Simulation summary

* cubic NbCo2Zn [Fm-3m], (001)-plane biaxial strain: +1.2%: LDA density of states within about 0.2 eV of the Fermi energy 0.941 states/eV per atom, ⟨vF⟩ 2.185 10⁵ m/s, largest local magnetic moment (spin contribution) 0.000 Bohr magnetons
* trigonal NiCu3In2 [P-3m1], (10-10)-plane biaxial strain: +1.2%: BLYP computed electronic band gap 0.00 eV
* trigonal CsScGeBr6 [P312], external pressure of 2 GPa: SevenNet-0 (machine-learned potential) volume 34.8 A^3/atom
* tetragonal TaRh2Al [P4/mmm]: r²SCAN (remark: without LO-TO splitting) ω_max(Γ) 340 cm^-1
* rhombohedral Cd5SSe3Te [R3m], [11-20] axis strained uniaxially by -2.4%: r²SCAN lowest optical phonon frequency at Γ (imaginary shown as negative) 20.78 cm^-1
* monoclinic Pb4Te2Br3Cl [Cm]: LDA (remark: doubtful: it includes the strain energy of another functional's geometry) formation energy from the elements -0.81 eV atom⁻¹
* vacancy-ordered double perovskite Rb2PtBr6 [Fm-3m]: DD-r²SCANH computed electronic band gap 3.34 eV
* orthorhombic ordered Hf0.5Zr0.5O2 [Cmmm], (100)-plane biaxial strain: +0.5%: GGA-PBEsol volume 12.7 A^3/atom
* KMnTe2 [I-4m2]: PBEsol+DMFT highest long-lived on-site d-electron moment in the paramagnetic (PM) phase 3.768 Bohr magnetons, largest unscreened (instantaneous) d-shell local moment 3.907 Bohr magnetons
* rhombohedral ordered Mg0.4Zn0.6Se [R3m]: MACE-MPA-0 (machine-learned potential) elastic modulus C44 17.63 GPa, Poisson's ratio (Hill) 0.318, speed of sound (longitudinal, polycrystalline) 4.364 km s⁻¹, vt (polycrystal) 2.255 km s⁻¹, Debye temperature from elastic constants 256.7 K
* rhombohedral ordered Sn0.25Si0.25Ge0.5 [R3m], external pressure of 0.5 GPa: HSE (remark: doubtful) computed electronic band gap 0.28 eV
* gamma-CuI [F-43m]: rSCAN volume 27.2 A^3/atom [experimental value: volume 29.08 Å³/atom (diffraction)]
* tetragonal CaHfGa [P4/nmm]: PET-MAD-S 1.6 (machine-learned potential) volume 24.9 A^3/atom
* tetragonal Ba2Ca4HfO8 [I4/mmm]: GGA-PBEsol Hill shear modulus 47.44 GPa, Young's modulus (Voigt–Reuss–Hill average) 121.8 GPa, highest Γ-point phonon frequency of the simulation cell 588.2 cm^-1, Poisson's ratio (Hill) 0.284, speed of sound (longitudinal, polycrystalline) 5.651 km s⁻¹, vt (polycrystal) 3.102 km s⁻¹
* tetragonal In2AlBP4 [I-42m]: r²SCAN+D3(BJ) mean electronic dielectric constant ε∞ 9.680, n∞ (orientational average) 3.111
* rock-salt PbSe [Fm-3m], +0.5% biaxial strain in the (110) plane: vdW-DF-cx lowest optical phonon frequency at Γ (imaginary shown as negative) 57.48 cm^-1